Within GGA-PBEsol, TiPtNi2Si4 in Pm is found to have a volume of 13.6 A^3/atom.
Within rev-vdW-DF2, BN in P-6m2 (biaxially strained by +4.5% in the (0001) plane, cell otherwise fixed) (remark: doubtful) is found to have an average electron effective mass of 1.01 m₀.
Within SevenNet-0 (machine-learned potential), LuFeAl2O6 in R32 (remark: not the ground state) is found to have a volume of 9.7 A^3/atom.
Within CHGNet 0.3.0 (machine-learned potential), omega-Zr is found to have a Hill-averaged shear modulus GH of 9.98 GPa, a Hill Young's modulus EH of 28.93 GPa, an elastic tensor component C11 of 123.3 GPa, an elastic tensor component C12 of 88.90 GPa, an elastic tensor component C13 of 80.25 GPa and an elastic tensor component C33 of 121.5 GPa. When it is measured, the shear modulus is 45.1 GPa (ultrasonic interferometry at 6.9-10.9 GPa) and the Young's modulus is 118.3 GPa (ultrasonic velocities).
Within MACE-MPA-0 (machine-learned potential), HfCoB in P-62m is found to have a bulk modulus B of 210 GPa.
Within HSE06@PBE, B2 KCl is found to have a calculated direct gap Eg,dir of 6.307 eV. Experimentally, KCl (rock-salt, Fm-3m) has a band gap of 8.5 eV (approximate).
SrCaHf2O6 in I-42m (biaxially strained by -3.6% in the (001) plane, cell otherwise fixed) was studied in GGA-PBEsol (remark: doubtful), where its harmonic mean of the directional hole effective masses equals 0.813 m₀.
Within PBE+U, GdCoNi8Si2 in I4_1/amd is found to have a formation energy from the elements of -0.44 eV per atom.
Within optB88-vdW, CdP2SnS6 in R-3 (ordered, space group R-3, 100% unlike pairs) is found to have a harmonic mean of the directional hole effective masses of 1.124 m₀.
Within r²SCAN, MnNBr in P-6m2 (remark: not the ground state) is found to have a net magnetization of 1.33 μB per atom.
WMo3S4Te4 in Pm ((001) in-plane biaxial strain of +1%) was studied in r2SCAN+D3(BJ), where its mean density of states in a window of roughly ±0.4 eV centred on EF equals 0.304 states/eV per atom, its E_strain equals 2.643 meV atom⁻¹ and its ⟨σ∥⟩ (tension positive) equals 1.877 GPa.
GaBP2 in R3m ((0001) in-plane biaxial strain of -1.5%) was studied in r²SCAN, where its E_strain equals 5.908 meV atom⁻¹ and its ⟨σ∥⟩ (tension positive) equals -4.075 GPa.